AgAu5Zn4 (P4/mmm) / PET-MAD-S 1.6 (machine-learned potential) / Hill-averaged shear modulus GH 16.50 GPa / E_VRH 47.00 GPa / elastic stiffness coefficient c11 108.4 GPa / elastic stiffness coefficient c12 100.0 GPa / elastic stiffness coefficient c13 102.3 GPa / elastic stiffness coefficient c33 107.8 GPa
(010)-oriented Al2Au4Sr3 surface (C2/m), 4.6 Å thick film / PBEsol / electron work function 3.16 eV
AlAuMoTi (Pmmm), neutral helium interstitial (He_i), supercell of 32 atoms / r2SCAN / maximum atomic displacement in the host lattice 0.226 angstrom
HfSe10Sn4 (C2/m), arsenic-for-selenium substitution (As_Se) (site 4 of 5), sublattice concentration 1/20 / HSE06+D3(BJ) / energy of substitution 1.86 eV
MgNiSi (I4/mmm) / HSE12s / average DOS within approximately ±0.4 eV of the Fermi level 0.305 states/eV per atom
(100)-oriented InLu2Ni2 surface (P4/mbm), 7.2 Å thick film / optPBE-vdW (remark: doubtful) / average DOS within approximately ±0.2 eV of the Fermi level 0.762 states/eV per atom
O5PTa (P4/nmm) / r2SCAN / elastic stiffness coefficient c44 53.36 GPa / νH 0.282 / polycrystalline longitudinal sound velocity 6.568 km s⁻¹ / speed of sound (shear waves, polycrystal) 3.618 km s⁻¹ / elastic Debye temperature θD 526.2 K
(100)-oriented BaP2SrZn surface (Cmc2_1), 6.4 Å thick film / HSE06 / EA 2.22 eV
Cu2GeSTe2 (Imm2) / PBEsol (remark: without LO-TO splitting) / ω_max(Γ) 303 cm-1
Hf2O8TiZr (I-4), neutral titanium-site vacancy (V_Ti), 48-atom supercell, elemental reference states / r2SCAN / formation energy E_f 15.62 eV
(10-10)-oriented As2Ti6Zn surface (P-62m), 17.8 Å thick film / r2SCAN+D3(BJ) / average DOS within approximately ±0.2 eV of the Fermi level 0.905 states/eV per atom
CdS2Zn (Pm) / SevenNet-l3i5 (machine-learned potential) / average volume per atom 23.1 A^3/atom
(010)-oriented Te3TiZr surface (P2_1/m), 9.5 Å thick film / r2SCAN / average DOS within approximately ±0.2 eV of the Fermi level 0.480 states/eV per atom
Pb7S4Se3 (C2/m), arsenic-for-selenium substitution (As_Se) (site 2 of 2), sublattice concentration 1/9 / HSE06 (remark: doubtful: the k-mesh, or the interpolation on it, may be too coarse) / theoretical widest band gap in the vicinity of the Fermi level 0.656 eV
Al5PRu6 (Immm) / PBEsol / average volume per atom 12.9 A^3/atom
La2MgO6Zr (P2_1/c), hafnium-for-zirconium substitution (Hf_Zr), sublattice concentration 1/4 / HSE06 / theoretical widest band gap in the vicinity of the Fermi level 5.999 eV / theoretical electronic gap between occupied and empty levels 5.999 eV
PbSe2Zn (P6_3mc), two-dimensional (2D) nanosheet, 3-layer slab / rev-vdW-DF2 (remark: doubtful: the k-mesh, or the interpolation on it, may be too coarse) / electron work function 2.97 eV
CHf3 (P6_322) / rMS-RPBEl / average DOS within approximately ±0.4 eV of the Fermi level 0.856 states/eV per atom
PdCu2 (I4/mmm), neutral H interstitial, 27-atom cell / HSE06 / average DOS within approximately ±0.4 eV of the Fermi level 0.184 states/eV per atom
FIrS (R3m), iodine-for-sulfur substitution (I_S), sublattice concentration 1/16 / HSE06+D3(BJ) / theoretical widest band gap in the vicinity of the Fermi level 1.596 eV / theoretical electronic gap between occupied and empty levels 0.000 eV / net spin magnetic moment per cell 1 μB / maximum spin magnetic moment on a single atom 0.192 μB
S3Se3Ti2Zr (R3) / LDA / average volume per atom 19.9 A^3/atom
F18NbTa2Zn3 (Immm) / PET-MAD-S 1.6 (machine-learned potential) / formation energy -2.94 eV atom⁻¹
Pd10TaV (C2/m) / SevenNet-0 (machine-learned potential) / Hill-averaged shear modulus GH 43.68 GPa / E_VRH 120.7 GPa / highest zone-center phonon frequency of the computed cell 203.1 cm-1 / energy of mixing ΔE_mix (reference states: VPd5 and TaPd5, both in space group Cmmm) -13.45 meV atom⁻¹ / νH 0.382 / polycrystalline longitudinal sound velocity 4.421 km s⁻¹
AgCl (R3m) / DD-RSH-CAM / theoretical widest band gap in the vicinity of the Fermi level 4.412 eV / theoretical electronic gap between occupied and empty levels 4.412 eV [lab value: AgCl (Fm-3m): band gap = 3.25 eV]
CsNa2TaS4 (I-42m) / PBEsol / Hill-averaged shear modulus GH 8.18 GPa / E_VRH 21.88 GPa / elastic stiffness coefficient c11 45.61 GPa / elastic stiffness coefficient c12 19.21 GPa / elastic stiffness coefficient c13 12.71 GPa / elastic stiffness coefficient c33 28.58 GPa
Al2As8GaIn5 (Amm2) / r2SCAN+rVV10 / average electron effective mass 0.05 m_e
GeMgTa, (001)-oriented slab, approximately 14 Å thick, indexed in the unit cell of the ordered structure / PBEsol+SOC / theoretical bandgap 0.00 eV
Ge4Pd3RhY2 (C222), gold-for-palladium substitution (Au_Pd) (4-fold site), sublattice concentration 1/9 / r2SCAN+SOC / average DOS within approximately ±0.4 eV of the Fermi level 0.485 states/eV per atom
(0001)-oriented MgNiO3 surface (R-3), 13.5 Å thick film / rVV10 / theoretical Eg^dir 1.044 eV
Mg2InBi (P4/mmm), As substituting for Bi, 1 in 8 / r2SCAN / energy of substitution -0.29 eV
TiS (I41md), (110) surface, 11.3 Å film / rev-vdW-DF2 (remark: doubtful: it includes the strain energy of another functional's geometry) / γ_surf 1.76 J/m²
D88 Si3Zr5, platinum-for-silicon substitution (Pt_Si), sublattice concentration 1/12 / PBEsol / energy of substitution 0.70 eV